GGA-PBE predicts that Hf3 O8 Zr1 (P-43m) has a lowest optical phonon at the zone centre (negative if imaginary) of -131.4 cm⁻¹, a mean electronic relative permittivity of 5.238, a long-wavelength refractive index (mean over directions) of 2.289 and a birefringence (extraordinary less ordinary index) of 0.000.

PET-OMat-S (machine-learned potential) gives orthorhombic copper germanium selenide (biaxially strained by +1% in the (001) plane) a volume of 22.5 Å³ per atom. Experiment gives unstrained Cu2GeSe3 (Cc) a volume of 21.48 Å³/atom (293 K, diffraction).

GGA-PBEsol gives rock-salt scandium(III) nitride (+1.12% shear deformation between [110] and [001]) a computed band gap of 0.00 eV. As measured, unstrained ScN (Fm-3m) has a band gap of 0.9 eV.

PW91 predicts that Nb1 O6 Pb2 Ti1 (P4/mmm) (remark: doubtful: it includes the strain energy of another functional's geometry) has a formation energy of -2.20 eV per atom.

GGA-PBEsol gives K1 La1 Si4 (Pmmm) (biaxially strained by +3% in the (100) plane) a density of states within about 0.2 eV of the Fermi level of 0.421 states/eV per atom.

r²SCAN gives cobalt disilicide (CoSi2) (I4/mmm) (remark: doubtful: it includes the strain energy of another functional's geometry) a formation energy of 0.03 eV per atom. In experiments on CoSi2 (Fm-3m), the formation enthalpy is -98.7 kJ/mol (powder, 298 K, Knudsen effusion mass spectrometry).

GGA-PBEsol predicts that C9 Si4 Sn3 (P3m1) has a density of states within about 0.4 eV of the Fermi level of 0.258 states/eV per atom.

GGA-PBEsol predicts that Al1 B4 In1 N6 (P3m1) has a volume of 8.0 Å³ per atom.

GGA-PBE predicts that Na2BaMgP2O8 (P-3) (-0.75% biaxial strain in the (0001) plane) (remark: without LO-TO splitting) has a highest zone-center phonon frequency of 1072 cm⁻¹.

GGA-PBEsol gives Ge1 Hf2 O8 Si1 (I-4m2) (+1.5% shear deformation between [110] and [001]) a mean distance to the nearest neighbour of 1.759 Å, a shortest distance from Hf to its first shell of neighbours of 2.084 Å and a longest distance from Hf to its first shell of neighbours of 2.312 Å.

GGA-PBEsol gives B2 Mg1 O6 Zr1 (R-3) (biaxially strained by -2.25% in the (0001) plane) a hole mass (harmonic mean over directions) of 2.323 m_e, an energy relative to the unstrained cell of 11.13 meV/atom and a mean in-plane stress, positive in tension of -7.886 GPa.

LDA gives Sc1 Y1 (P-6m2) (with the lattice vectors of DyY) a density of states within about 0.2 eV of the Fermi level of 2.116 states/eV per atom and a mean Fermi velocity of 2.285 10⁵ m/s.

r2SCAN+rVV10 predicts that Fe4 Hf1 La1 Si4 (C2/m) has a density of states within about 0.2 eV of the Fermi level of 0.689 states/eV per atom.

WC gives Cl3 In1 Tl2 (Cmmm) a computed smallest direct gap of 1.373 eV.

LDA gives Co1 Fe1 Ni2 (Fm-3m) a formation energy of 0.16 eV per atom.

GGA-PBEsol gives Ge1 Ni2 Pt2 Si3 (Pm) (under uniaxial strain of +2% in the [100] direction) a longest distance from Pt to its first shell of neighbours of 2.880 Å and a mean transverse strain of -0.709 %.